Compound, Space group, System, experimental value, Theory, Remark, Result
BiTaS2Se2, Cm, "+3% uniaxial strain along [010], other dimensions held", -, PBE+D3(BJ), -, mean nearest-neighbour distance 2.549 Å; minimum first-shell coordination distance d_min of S 2.310 Å; longest S bond length in the first coordination shell 2.811 Å
RuIr, P-6m2, -, -, RPBE, -, calculated energy gap 0.00 eV
NaMg4Sc, F-43m, +2.4% uniaxial strain along [111], -, PBEsol, -, V/N 25.1 Å^3/atom
Zr2Se3Te, P3m1, -, -, optB88-vdW, -, density of states within about 0.2 eV of the Fermi energy 0.235 states/eV per atom
zincblende FeN, F-43m, +0.8% uniaxial deformation along [110], -, PBEsol, -, lowest optical phonon frequency at Γ (imaginary shown as negative) 644.2 cm^-1
MgNi2O3, P-3m1, -3% biaxial strain in the (0001) plane, -, r2SCAN, -, largest local magnetic moment (spin contribution) 1.663 μB
Fe3CoPt3Ni5, Pmm2, -, -, PBE, -, a-axis lattice constant 3.687 Å; unit-cell parameter b 3.693 Å; c-axis length 10.99 Å; calculated density 12.26 g/cm3; mean nearest-neighbour distance 2.558 Å
vacancy-ordered double perovskite Cs2PbCl6, -, +2.25% uniaxial deformation along [111], unstrained Cs2PbCl6 (Fm-3m): volume = 31.38 Å³/atom (diffraction), RPBE, -, V/N 36.7 Å^3/atom
HfNbCSi, R3m, -, -, PET-OMAD-S (machine-learned potential), -, V/N 14.5 Å^3/atom
Pb2ZrHfO6, R3m, -, -, SevenNet-l3i5 (machine-learned potential), without LO-TO splitting, highest optical phonon frequency at Γ 769 cm^-1
TiMoS4, P-6m2, at 4 GPa, -, r2SCAN+rVV10, -, electronic DOS g(EF) 0.246 states/eV per atom
HgZnS2, P3m1, -, -, GLLB-SC, -, calculated energy gap 1.06 eV
YScO3, P63/mmc, +1.6% uniaxial strain along [1-100], -, PBE, -, mean strain normal to the load axis -0.529 %
Ti4CN3, Cmmm, (100) in-plane biaxial strain of +0.5%, -, SevenNet-l3i5 (machine-learned potential), -, V/N 9.8 Å^3/atom
Cd7Pb, P4/mmm, -, -, RPBE, -, density of states within about 0.2 eV of the Fermi energy 0.384 states/eV per atom
α-LaC2, -, at 4 GPa, -, SevenNet-0 (machine-learned potential), without LO-TO splitting, highest optical phonon frequency at Γ 1673 cm^-1
TiSi2O6, C222, under +4.5% shear between [001] and [100], -, LDA, -, strain energy Es 0.062 meV/atom; tangential stress 0.514 GPa
Co2GaAl, P4/mmm, "+1.6% (100) biaxial strain, out-of-plane dimension fixed", -, PET-MAD-S 1.6 (machine-learned potential), -, strain energy Es 7.019 meV/atom; average of the two in-plane principal stresses (tension taken as positive) 6.018 GPa
Si4CGe3, Amm2, -0.8% uniaxial strain along [010], -, PBE+D3(BJ), -, V/N 18.2 Å^3/atom
Hf3Nb5N8, Fmm2, -, -, MACE-MPA-0 (machine-learned potential), without LO-TO splitting, highest optical phonon frequency at Γ 619 cm^-1
Al2NP, R3m, -, -, MACE-MPA-0+D3(BJ) (machine-learned potential), -, lowest optical phonon frequency at Γ (imaginary shown as negative) 73.84 cm^-1
ScGe2TaO6, Fm-3m, -, -, MACE-MPA-0 (machine-learned potential), without LO-TO splitting, highest optical phonon frequency at Γ 864 cm^-1
ZnSnS2, R3m, -, -, rev-vdW-DF2, -, formation energy per atom -0.56 eV atom⁻¹
GeSb2S4, -, sheet, -, HSE06, "doubtful: the step to a band edge, which was taken from another method's bands, may not hold here", ionization potential 6.09 eV